{"compound": "ZrPCl", "space_group": "P3m1, trigonal", "system": "nanosheet, N = 3 layers", "method": "GLLB-SC", "calculated direct band gap [eV]": 0.798}
{"compound": "InTaO4", "system": "(001) film, about 8 Å thick", "method": "HSE06@PBE", "calculated direct band gap [eV]": 4.313}
{"compound": "GaP", "system": "(110) surface plane, 5.8 Å slab", "method": "HSE06@PBE", "calculated direct band gap [eV]": 1.545, "measured": "bulk GaP (zincblende, F-43m): smallest direct gap 2.8 eV (0 K)"}
{"compound": "ZnGeN2", "space_group": "R3m, rhombohedral", "system": "(11-20) surface plane, 4.8 Å slab", "method": "HSE06 hybrid DFT", "calculated direct band gap [eV]": 1.696, "measured": "bulk ZnGeN2 (Pna21): band gap 3.2 eV (powder, diffuse reflectance at room temperature)"}